First-principles data

* M'-yttrium orthotantalate (P2/c): revPBE volume 12.9 Å³/atom; vs observed: volume 12.21 Å³/atom (diffraction)
* rhombohedral manganese bismuth telluride (R-3m): PBE+U, Reuss's bound, as under hydrostatic pressure bulk modulus 9 GPa
* ThSi (Pnma): r²SCAN formation energy -0.72 eV/atom; vs observed: formation enthalpy -128 kJ/mol (orthorhombic, 298 K)
* tetragonal La10OSe14 (I41/acd), structure relaxed with r2SCAN+rVV10: r2SCANh calculated least direct gap 2.45 eV
* cubic nickel diselenide: LDA calculated band gap 0.00 eV
* triclinic Tl4Nb2S11 (P-1): r2SCAN+D3 formation energy -0.66 eV/atom
* B1 rubidium bromide: r2SCAN+D3 static dielectric constant 4.6; vs observed: static permittivity 4.8
* LaPO4 (P21/c): PET-MAD, Reuss's bound at 300 K, on a structure that the potential relaxed and DFT didn't bulk modulus 102 GPa; vs observed: bulk modulus 125 GPa (single crystal, high-pressure single-crystal X-ray diffraction)
* NaCl-type gadolinium(III) nitride: r2SCAN+D3 volume 15.2 Å³/atom; vs observed: volume 15.62 Å³/atom (diffraction)
* GdPdBi (F-43m): RPBE formation energy -0.92 eV/atom
* CoP2 (P21/c): revTPSS formation energy -0.57 eV/atom
* orthorhombic praseodymium scandium oxide (Pnma), structure from r2SCAN relaxation: PBEsol with its own U and V (remark: 4f levels left out) calculated band gap 4.87 eV; vs observed: band gap 4.74 eV
* elpasolite caesium silver bismuth bromide, structure relaxed with r2SCAN+rVV10: B3LYP calculated least direct gap 3.55 eV; vs observed: Cs2AgBiBr6 (Fm-3m): smallest direct gap 2.5 eV (film, optical absorption)
* Ag2WO4 (Pnn2): r2SCAN, corrected for spin-orbit coupling formation energy -1.40 eV/atom; vs observed: Ag2WO4 (phase not stated): formation enthalpy -221.2 kcal/mol (298 K)
* cubic nickelous oxide, geometry: r2SCAN+U: B3LYP calculated band gap 4.39 eV; vs observed: band gap 4.2 eV (probably from optical gap)
* marcasite-type RuP2 (Pnnm): rev-vdW-DF2 volume 14.6 Å³/atom; vs observed: volume 14.42 Å³/atom (diffraction)
* monoclinic beryllium hexaaluminate (P21/c): HSEsol formation energy -3.22 eV/atom; vs observed: BeAl6O10 (phase not stated): formation enthalpy -1342.6 kcal/mol (298 K)
* tetragonal BaMn2P2 (I4/mmm): PBE+D3 isotropic shear modulus 52.2 GPa, isotropic Young's modulus 132 GPa, isotropic Poisson's ratio 0.264, elastic constant C11 152 GPa, elastic constant C12 77.4 GPa, elastic constant C13 66.1 GPa
* CrSi (P213): optB88-vdW volume 12.2 Å³/atom; vs observed: volume 12.33 Å³/atom (diffraction)
* monoclinic gallium monotelluride: HSEsol calculated band gap 1.68 eV; vs observed: band gap 1.66 eV (monoclinic layered, photoluminescence)
* NdB4 (P4/mbm): optB86b-vdW lattice constant a 7.226 Å, lattice constant c 4.111 Å; vs observed: a = 7.219, c = 4.102 Å (tetragonal)
* gaspéite (nickelous carbonate): rev-vdW-DF2 lattice constant a 4.610 Å, lattice constant c 14.612 Å; vs observed: a = 4.598, c = 14.723 Å (calcite type, 299 K, X-ray diffraction)
* benitoite-type BaTiSi3O9: revPBE+D3 formation energy -2.88 eV/atom
* monoclinic calcium gadolinium oxoborate (Cm): GGA-PBEsol (remark: of the electrons alone, at long wavelengths, on the crystal relaxed again in that) refractive index 1.82, birefringence 0.0339; vs observed: size of the birefringence 0.035 (single crystal, at 532 nm)